r2SCAN predicts that trinickel silicide (No. 221) has an average v_F of 1.563 10⁵ m/s.
PET-OMAD-S (machine-learned potential) gives tetragonal strontium tungstate an arithmetic mean of the Voigt and Reuss shear moduli of 30.27 GPa, a Young's modulus E in the Hill approximation of 79.33 GPa, an elastic tensor component C11 of 117.0 GPa, an elastic tensor component C12 of 64.12 GPa, an elastic tensor component C13 of 42.90 GPa and an elastic tensor component C33 of 100.8 GPa.
PET-OMat-S (machine-learned potential) predicts that Zn2MgO3 (No. 139) (-0.75% uniaxial deformation along [001]) has an atomic volume of 10.0 Å³/atom.
PET-OMat-S (machine-learned potential) predicts that rock-salt BaSe (Fm-3m) (-3% uniaxial strain along [111], other dimensions held) has an energy difference ΔE with respect to the unstrained lattice of 5.915 meV atom⁻¹ and a uniaxial tensile stress (negative in compression) of -1.698 GPa.
PET-OMat-S (machine-learned potential) predicts that AgSn3 (P-6m2) (remark: without LO-TO splitting) has a highest-frequency Γ mode without LO–TO splitting of 133 cm-1.
LDA predicts that LiNCO (No. 160) has a calculated band gap of 4.57 eV.
PBEsol predicts that cubic antiperovskite K3OI (pressurized to 2 GPa) has a lowest ω_opt(Γ) (< 0 if imaginary) of 79.74 cm-1, an orientation-averaged phonon thermal conductivity at 300 K of 1.069 W/mK and an isotropic average of the lattice thermal conductivity tensor at 300 K in the absence of isotopic disorder of 1.073 W/mK.
PBEsol gives boron subphosphide (No. 166) an atomic volume of 8.7 Å³/atom.
r2SCAN predicts that Zr2CB (No. 164) has an atomic volume of 13.8 Å³/atom.
PBEsol predicts that TiHf2C3 (No. 164) has a ρλ perpendicular to the c-axis of 26.41 10⁻¹⁶ Ω m², a ρλ along the c-axis of 22.95 10⁻¹⁶ Ω m², a ν_VRH of 0.204, a polycrystalline longitudinal sound velocity of 6.843 km/s, a polycrystalline transverse sound velocity of 4.172 km/s and a θ_D^el of 608.4 K.
AM05 gives Ga2Ca (No. 166) a formation energy of -0.22 eV/atom. Experiment gives Ga2Ca (P63/mmc) a formation enthalpy of -116 kJ/mol (give or take 0.05, at 298 K, by liquid-gallium solution calorimetry).
PBE gives bcc tantalum metal ((001)-plane biaxial strain: -0.75%) a DOS near E_F (about ±0.2 eV) of 1.345 states/eV per atom, an average v_F of 5.899 10⁵ m/s, a direction-averaged Drude plasma frequency of 8.780 eV, a basal-plane Drude plasma energy ħω_p of 8.841 eV, a Drude plasma energy ħω_p along the c axis of 8.656 eV and a ρ_0λ averaged over transport directions of 4.257 10⁻¹⁶ Ω m². In experiments on unstrained Ta (Im-3m), the plasma energy is 6.2 eV and the plasma energy is 7.2 eV (295 K, Drude fit).
PBEsol gives ordered CaTe0.25S0.75 (No. 221) an ε_s of 14.9.
PBEsol predicts that ordered Mg0.5Zn0.5O (No. 160) has a calculated lowest direct bandgap of 1.632 eV. When Mg0.5Zn0.5O (alloy, P63mc) is measured, the band gap is 4.5 eV (film).
PBEsol predicts that antifluorite lithium telluride has an atomic volume of 22.3 Å³/atom. In the lab, it shows a volume of 22.93 Å³/atom (diffraction).
PBEsol gives cadmium telluride ((001)-plane biaxial strain: +1.5%) a calculated lowest direct bandgap of 0.520 eV. Measurements on unstrained CdTe (sphalerite, F-43m) find a band gap of 1.5 eV (at Γ).
PBE gives BeHgS2 (R3m) a hole effective mass m_h* harmonically averaged over directions of 0.373 m_0.
r2SCAN gives ordered Al0.5In0.5P (No. 115) an atomic volume of 22.9 Å³/atom.
PBEsol predicts that cubic potassium antimonide (No. 225) has an atomic volume of 37.0 Å³/atom. When K3Sb (Fm-3m) is measured, the volume is 38.29 Å³/atom (diffraction).
PBEsol predicts that AlMo3 (No. 71) has an atomic volume of 15.1 Å³/atom.
PBE+U predicts that ordered ZnS0.5Te0.5 (No. 160) (-1.5% uniaxial deformation along [0001]) has a calculated band gap of 0.53 eV. In experiments on unstrained ZnS0.5Te0.5 (alloy), the band gap is 2.36 eV.
vdW-DF predicts that antifluorite sodium selenide has an electron band mass of 0.26 m_0.
rSCAN predicts that antifluorite potassium telluride (remark: doubtful) has a hole effective mass m_h* harmonically averaged over directions of 8.739 m_0.
PBEsol gives Sc4SN3 (No. 221) a formation energy of -1.83 eV/atom.